DFT results

BaSrTi2O6 (Pm) (+1.5% uniaxial strain along [100]) was studied in PBE, where its a equals 4.095 angstrom, its unit-cell edge length b equals 3.955 angstrom, its unit-cell parameter c equals 7.982 angstrom, its density ρ equals 5.352 g/cm3, its average nearest-neighbor distance equals 2.060 angstrom and its shortest Ti–X distance (X in the first shell) equals 1.846 angstrom.
PbGe (F-43m, no. 216) was studied in LDA (remark: without LO-TO splitting), where its top zone-centre optical mode equals 186 cm⁻¹.
ordered LuGa₀.₅Al₀.₅O₃ (Cm, no. 8) was studied in PBE, where its volume per atom equals 13 A^3/atom.
ordered Hg₀.₂₅Mg₀.₇₅S₀.₇₅Se₀.₂₅ (P3m1, no. 156) was studied in PBEsol (remark: without LO-TO splitting), where its top zone-centre optical mode equals 374 cm⁻¹.
Within optB86b-vdW, C14 TiZn₂ (+1.5% biaxial strain in the (0001) plane) (remark: doubtful) is found to have a D(E) averaged from about 0.4 eV below to about 0.4 eV above E_F of 1.115 states/eV per atom.
Within HSE06@PBE, zinc silicon nitride (R-3m, no. 166) (-3% biaxial strain in the (0001) plane, other dimensions held) is found to have a calculated E_gap of 4.0 eV.
monoclinic HfO2 (P21/c) (+1.5% biaxial strain in the (001) plane) was studied in PBEsol, where its strain energy equals 6.545 meV/atom and its avg. in-plane stress (+ = tension) equals 6.344 GPa.
In experiments on unstrained MnSi (P213), the volume is 11.82 Å³/atom (diffraction). B20 manganese monosilicide (+1.6% uniaxial strain along [111]) was studied in MACE-MPA-0 (machine-learned potential), where its volume per atom equals 12 A^3/atom.
Within revPBE, WMo₂ (Fmmm, no. 69) (+2.4% shear strain between [100] and [001]) is found to have a D(E) averaged from about 0.2 eV below to about 0.2 eV above E_F of 0.582 states/eV per atom, an average electron speed at the Fermi level of 6.996 10⁵ m/s, a strain energy of 3.441 meV/atom and a shear stress component of 2.825 GPa.
When unstrained LiNbO3 (R3c) is measured, the volume is 10.62 Å³/atom (293 K, diffraction). ferroelectric lithium niobate (R3c, no. 161) (+0.8% uniaxial strain along [0001]) was studied in PET-OMat-S+D3(BJ) (machine-learned potential), where its volume per atom equals 11 A^3/atom.
KScHf2O6 (Pmm2) was studied in HSE06, where its calculated direct gap E_g,dir equals 5.635 eV.
Within LDA, TaMo₂B₆ (P6/mmm, no. 191) is found to have a calculated E_gap of 0.0 eV.
Within PBEsol, MgSnO₂ (P2₁/m, no. 11) is found to have a calculated E_gap of 1.7 eV.
As measured, unstrained Fe3Ga (Pm-3m) has a volume of 12.67 Å³/atom (diffraction). L12 Fe3Ga (Pm-3m) (-1.6% uniaxial strain along [001]) was studied in LDA, where its volume per atom equals 11 A^3/atom.
Within r²SCAN, ordered W₀.₅Mo₀.₅Al₅ (P312, no. 149) is found to have a volume per atom of 15 A^3/atom.
Nd₂Li₃Ag (R-3m, no. 166) was studied in WC, where its D(E) averaged from about 0.2 eV below to about 0.2 eV above E_F equals 4.719 states/eV per atom, its spin polarisation of the electronic states near the Fermi level equals 85.24 % and its largest single-site spin moment (m_max) equals 3.685 μB.
Y₂TlP₃ (P-6m2, no. 187) was studied in PBE, where its D(E) averaged from about 0.2 eV below to about 0.2 eV above E_F equals 0.267 states/eV per atom.
Within MACE-MPA-0+D3(BJ) (machine-learned potential), aluminum nitride (+0.75% uniaxial strain along [11-20]) is found to have a strain energy of 0.536 meV/atom and a uniaxial stress (+ tensile, − compressive) of 2.226 GPa.
A two-dimensional crystal of molybdenum diselenide (+3% biaxial strain in its plane) was studied in PBEsol, where its calculated direct gap E_g,dir equals 1.281 eV.
Within PBE, chalcopyrite beryllium silicon nitride (I-42d, no. 122) (+1.2% uniaxial strain along [001]) is found to have a strain energy of 1.152 meV/atom and a uniaxial stress (+ tensile, − compressive) of 3.759 GPa.
Within SevenNet-0 (machine-learned potential), NiMn (P4/mmm, no. 123) (on the lattice of IrMn) is found to have a bulk modulus B of 100 GPa.
Within PET-OMat-S (machine-learned potential), TiNbAl₆ (Cmmm, no. 65) (-0.5% uniaxial strain along [100]) is found to have a min. optical phonon freq. at Γ (imag. as negative) of 150.6 cm⁻¹.
3R-MoSSe was studied in r²SCAN, where its directional harmonic mean hole mass ⟨1/m_h*⟩⁻¹ equals 0.728 m_0.
ordered Sn₀.₂₅Ge₀.₂₅Si₀.₅O₂ (C2, no. 5) (+2.4% biaxial strain in the (100) plane) was studied in PBE, where its volume per atom equals 17 A^3/atom.